Computed values

[DFT-PBE] tetragonal InBN2 (P-4m2, #115): calculated band gap = 0.72 eV
[DFT-HSE06] trigonal ScAl2N3 (P3m1, #156): calculated band gap = 4.16 eV
[rev-vdW-DF2] tetragonal LiTlO2 (I41/amd, #141): calculated band gap = 0.33 eV
[DFT-PBEsol] HfSiC2 (P-4m2): calculated band gap = 0.00 eV
[DFT (LDA)] hexagonal La2O3 (P-3m1), -3.6% uniaxial strain along [0001], other dimensions held: calculated band gap = 3.65 eV [experimental value: unstrained La2O3 (P-3m1): band gap 6.0 eV (indirect, approximate)]
[DFT-PBEsol] beta-dimagnesium silicide, (001) in-plane biaxial strain of -0.75% (remark: doubtful: the gap is so narrow that the bands may be crossed or inverted): calculated band gap = 0.07 eV [experimental value: unstrained Mg2Si (Fm-3m): band gap 0.77 eV (extrapolated to 0 K)]
[B3LYP] alpha-germanium monotelluride (R3m, #160), P = 1.5 GPa: calculated band gap = 0.99 eV [experimental value: GeTe (R3m) at ambient pressure: optical gap 0.8 eV (crystalline, approximate absorption edge, probably Burstein-shifted above the true gap)]
[GW (G0W0@PBE)] Na2Te (Fm-3m): calculated band gap = 3.49 eV
[HSE06@PBE] zinc-blende boron antimonide: calculated band gap = 1.22 eV
[DFT-r2SCAN] B2 TiFe: calculated band gap = 0.00 eV [experimental value: band gap 0 eV (CsCl type, a metal, no gap)]
[HSE06+D3(BJ)] wurtzite InN (P63mc), at 20 GPa: calculated band gap = 1.20 eV [experimental value: InN (wurtzite, P63mc) at ambient pressure: band gap 0.69 eV (298 K)]
[PW91] cubic KTaO3 (potassium tantalum oxide) (Pm-3m, #221), (001) in-plane biaxial strain of -2%: calculated band gap = 2.16 eV [experimental value: KTaO3 (Pm-3m): band gap 3.5 eV (n-type)]